Simulation summary

[DFT (r2SCAN)] K3NpO4(OH)2·2H2O in P2_1/c, (001) face, O2H termination above H: surface relaxation Δz of the outer O atoms (relative to the slab center, outward positive) = -0.04 angstrom, surface relaxation Δz of the outer H atoms (relative to the slab center, outward positive) = 0.07 angstrom
[r2SCAN with HSE06 band edges] Zn2HgMgS4 in I-42m, v_Zn defect, at the allowed chemical potentials that minimize its formation energy (remark: further charges may be stable): formation energy with the Fermi level at midgap = 1.77 eV
[DFT (r2SCAN)] Ni3SnP4O16 in Pm, (010) face, 2 O termination above Ni2P2O4, from the bulk band edges: ionization potential = 8.12 eV
[DFT (r2SCAN)] Zr4C2BiP in P-6m2, neutral v_Bi defect, under bismuth-rich conditions: unrelaxed defect formation energy = 1.17 eV
[hybrid DFT (HSE06)] AgAlSeS in Cc, Sr on Ag's site: (+1/0) charge transition level above the VBM = 2.64 eV, (+1/0) charge transition level below the CBM = 0.04 eV
[hybrid DFT (HSE06)] ordered chalcopyrite zinc tin phosphide, (101) face, half a plane of P termination above Zn, from the bulk band edges: ionization potential = 5.16 eV [measured: ZnSnP2 (I-42d): ionisation energy = 5.2 eV]
[hybrid DFT (HSE06)] hafnon (hafnium orthosilicate), Hf_i defect: (+4/+3) charge transition level above the VBM = 3.22 eV, (+4/+3) charge transition level below the CBM = 4.01 eV, (+3/+2) charge transition level above the VBM = 4.30 eV, (+3/+2) charge transition level below the CBM = 2.94 eV, (+2/+1) charge transition level above the VBM = 5.22 eV, (+2/+1) charge transition level below the CBM = 2.02 eV
[r2SCAN with HSE06 band edges] GeAt4O12 in P-1, Tb_At defect, 2i site at (0.01, 0.72, 0.33), in equilibrium with the host's decomposition products (remark: further charges may be stable): formation energy in the 0 charge state with the Fermi level at the valence band maximum = 2.80 eV, formation energy in the -2 charge state with the Fermi level at the valence band maximum = 5.53 eV
[hybrid DFT (HSE06)] low quartz (silicon dioxide), Sn_Si–Mg_Si center (remark: the host may rearrange around Mg_Si–Sn_Si(0); the host may rearrange around Mg_Si(0)): binding energy of the complex (energy released on pairing) for (Mg_Si–Sn_Si)^0 from Mg_Si^0 + Sn_Si^0 = 1.44 eV
[r2SCAN+rVV10 with HSE06 band edges] ordered CdTe0.75Se0.25 in R3m, Te_Cd defect, Wyck. 3a, frac. coords. 0 0 0.74, most defect-favoring growth limit: formation energy in the +2 charge state with the Fermi level at the valence band maximum = 1.11 eV, formation energy in the +1 charge state with the Fermi level at the valence band maximum = 1.18 eV, formation energy in the 0 charge state with the Fermi level at the valence band maximum = 1.54 eV, formation energy in the -1 charge state with the Fermi level at the valence band maximum = 2.53 eV, formation energy in the -2 charge state with the Fermi level at the valence band maximum = 3.61 eV
[r2SCAN+rVV10 with HSE06 band edges] MgCaBaSbP in Cmc2_1, v_Mg defect (remark: further charges may be stable): unpaired electron number in the q = +3 state = 1, unpaired electron number in the q = +2 state = 0.00, unpaired electron number in the q = -2 state = 0.00
[DFT (r2SCAN)] C15 CaAl2 in Fd-3m, (111) surface, ending in half a plane of Al over Ca: γ_surf = 1.01 J m⁻²